DFT results

Q: What does MACE-MPA-0 (machine-learned potential) give for HfO2 (hafnium oxide) [C2/m]?
A: The volume is 14.8 Å3/atom.
Experiment gives HfO2 (P21/c) a volume of 11.53 Å³/atom (diffraction).

Q: What does SevenNet-l3i5 (machine-learned potential) give for Pt2ZnHgSi4 (platinum zinc mercury silicide) [P-3m1]?
A: The volume is 18.6 Å3/atom.

Q: What does DFT (PBEsol) give for neutral interstitial Ba (Ba_{i}) in Ba2TiO4 (barium titanium oxide) [I4/mmm] (supercell size: 35 atoms)?
A: The max. displacement of host atoms is 0.535 Å.

Task: estimate the AM05 result for a neutral vacant C site (Va_{C}) in Ti2AlC MAX phase (supercell size: 32 atoms).
Answer: density of states N(E) averaged over approximately EF ± 0.4 eV 0.509 states/eV per atom

Q: What does DFT (PBE) give for a (010) film of YScInN3 (about 7 Å thick (on the ordered crystal's own axes), with Al for the outermost Y)?
A: The mean nearest-neighbour distance is 2.177 Å, the thickness d from the bottommost to the topmost atom is 4.660 Å and the nearest-neighbour separation between a substitutional atom and the host film is 1.981 Å.

Q: What does PBE+D3 give for Se substituting for As in K2GeAs2 [Ibam] (12.5% Se)?
A: The total spin moment ms of the cell is 0.906 Bohr magnetons and the maximum local spin moment is 0.182 Bohr magnetons.

Task: estimate the optB88-vdW result for Sb substituting for Sn (site 2 of 2) in HfTiSn2S8 [P1] (1 in 4).
Answer: substitution energy 0.40 eV

Q: What does DFT (PBEsol) give for the FeAsS (001) surface [P21/c] (d_slab = 10.7 Å) (remark: doubtful)?
A: The work function φ is 4.92 eV.